Simulation summary

MoTaW2 (space group Cmm2), using the TiTaW2 cell parameters | WC | density of states within about 0.2 eV of the Fermi level: 0.394 states/eV per atom | mean Fermi velocity: 7.292 10⁵ m/s
GaSbP6 (space group R3m) | DFT (LDA) | density of states within about 0.2 eV of the Fermi level: 0.196 states/eV per atom
ordered Hf0.5Ti1.5N (space group Amm2), [010] axis strained uniaxially by +1% | DFT (LDA) | density of states within about 0.2 eV of the Fermi level: 0.482 states/eV per atom
FeMnPtNi (space group Pmmm) | DFT-PBEsol (remark: not the ground state) | density of states within about 0.2 eV of the Fermi level: 1.153 states/eV per atom | mean Fermi velocity: 2.820 10⁵ m/s | spin polarisation near the Fermi level: 28.67 % | largest spin moment on one atom: 2.553 μB
CuIn4 (space group I4/mmm) | DFT-PBEsol | density of states within about 0.2 eV of the Fermi level: 0.443 states/eV per atom
BaPd2PAs (space group P4/mmm), +1% (001) biaxial strain | DFT-PBEsol (remark: doubtful) | density of states within about 0.2 eV of the Fermi level: 0.391 states/eV per atom
La (space group I4/mmm) | DFT-PBEsol | density of states within about 0.2 eV of the Fermi level: 1.939 states/eV per atom | mean Fermi velocity: 4.077 10⁵ m/s
Cu2Al3 (space group P-3m1), +0.8% (0001) biaxial strain | DFT-PBE | density of states within about 0.2 eV of the Fermi level: 0.278 states/eV per atom | energy relative to the unstrained cell: 1.442 meV/atom | mean in-plane stress, positive in tension: 1.858 GPa
Sn2BiNbO6 (space group P4/mmm) | DFT-PBE | density of states within about 0.2 eV of the Fermi level: 0.225 states/eV per atom
CuCrTe2 (space group P-4m2), [100] axis strained uniaxially by +2% | DFT-PBEsol | density of states within about 0.2 eV of the Fermi level: 0.485 states/eV per atom | spin polarisation near the Fermi level: 99.59 % | largest spin moment on one atom: 3.152 μB | energy relative to the unstrained cell: 1.122 meV/atom | uniaxial stress, positive in tension: 0.693 GPa
L10 CoPt | DFT-PBEsol | density of states within about 0.2 eV of the Fermi level: 1.097 states/eV per atom | mean Fermi velocity: 3.960 10⁵ m/s | spin polarisation near the Fermi level: -61.56 % | shear modulus (Hill average): 126.3 GPa | Young's modulus (Hill average): 324.6 GPa | elastic constant C11: 485.8 GPa [experimental value: CoPt (phase not stated): Young's modulus 196.13 GPa (tempered after quenching, partly ordered)]
HfPb (space group Pm-3m) | DFT (LDA) | density of states within about 0.2 eV of the Fermi level: 1.238 states/eV per atom
CoIrPt2CuAl5 (space group Pm) | DFT-PBE | density of states within about 0.2 eV of the Fermi level: 0.321 states/eV per atom | spin polarisation near the Fermi level: -2.42 % | largest spin moment on one atom: 0.467 μB
MnPtCoPd (space group P4mm) | vdW-DF-C09 (remark: not the ground state) | density of states within about 0.2 eV of the Fermi level: 0.928 states/eV per atom | mean Fermi velocity: 3.019 10⁵ m/s | spin polarisation near the Fermi level: -59.53 % | largest spin moment on one atom: 3.749 μB
GaInN2 (space group P4/mmm) | WC (remark: doubtful) | density of states within about 0.2 eV of the Fermi level: 0.124 states/eV per atom
B2 MgAg (space group Pm-3m), +1.5% (111) biaxial strain | DFT-PBEsol | density of states within about 0.2 eV of the Fermi level: 0.290 states/eV per atom | mean Fermi velocity: 12.80 10⁵ m/s | energy relative to the unstrained cell: 4.255 meV/atom | mean in-plane stress, positive in tension: 2.482 GPa
ScVZn2 (space group P4/mmm) | DFT-PBEsol | density of states within about 0.2 eV of the Fermi level: 0.862 states/eV per atom | mean Fermi velocity: 2.006 10⁵ m/s | spin polarisation near the Fermi level: -14.63 % | largest spin moment on one atom: 1.344 μB
Fe3Co2Ni (space group P-3m1) | DFT-PBE | density of states within about 0.2 eV of the Fermi level: 1.244 states/eV per atom | spin polarisation near the Fermi level: -76.63 % | largest spin moment on one atom: 2.768 μB
rock-salt ZrO (space group Fm-3m) | WC (remark: doubtful) | density of states within about 0.2 eV of the Fermi level: 0.439 states/eV per atom
Li2BiNbO6 (space group P4/m), at 8 GPa | DFT-PBEsol | density of states within about 0.2 eV of the Fermi level: 0.020 states/eV per atom
Pt3SSe5 (space group R3), -1.5% (0001) biaxial strain | DFT-PBE (remark: doubtful) | density of states within about 0.2 eV of the Fermi level: 0.175 states/eV per atom
Sr2RuNbO6 (space group P4/mmm), under uniaxial strain of +2% in the [001] direction, other dimensions fixed | DFT-PBE | density of states within about 0.2 eV of the Fermi level: 0.293 states/eV per atom | spin polarisation near the Fermi level: -16.37 % | largest spin moment on one atom: 0.519 μB
FeO (space group Fm-3m) | DFT-PBE (remark: doubtful) | density of states within about 0.2 eV of the Fermi level: 0.680 states/eV per atom | spin polarisation near the Fermi level: -99.42 % | shear modulus (Hill average): 44.59 GPa | Young's modulus (Hill average): 124.0 GPa | elastic constant C11: 272.2 GPa | elastic constant C12: 146.6 GPa [experimental value: shear modulus 46.8 GPa (cubic, single crystal, isotropic average, zero-pressure intercept of linear fit below 4.7 GPa, GHz ultrasonic interferometry), C11 217 GPa (wüstite, single crystal), C12 121 GPa (wüstite, single crystal)]
Pb2FeTaO6 (space group P4/mmm), +0.8% (001) biaxial strain | DFT-r2SCAN (remark: not the ground state) | density of states within about 0.2 eV of the Fermi level: 0.068 states/eV per atom | spin polarisation near the Fermi level: -42.16 % | largest spin moment on one atom: 3.904 μB [experimental value: unstrained Pb2FeTaO6 (alloy, R3m): ordered moment 3.08 μB (for Fe, 10 K, neutron powder diffraction)]